First-principles data

Ga2Al2AsSb3 in R3m by PBEsol -> lowest optical phonon at the zone centre (negative if imaginary) 38.41 cm⁻¹
FeCoB2 in Pmc21 by PBEsol -> longest distance from Fe to its first shell of neighbours 2.117 Å
scandium arsenide (ScAs) in Fm-3m, at the lattice parameters of ScP by PBE -> theoretical band gap 0.00 eV [measured: unstrained ScAs (Fm-3m): band gap 0 eV (metallic, no gap)]
MgCdO2 in P4/mmm by HSE06+SOC -> theoretical smallest direct gap 3.683 eV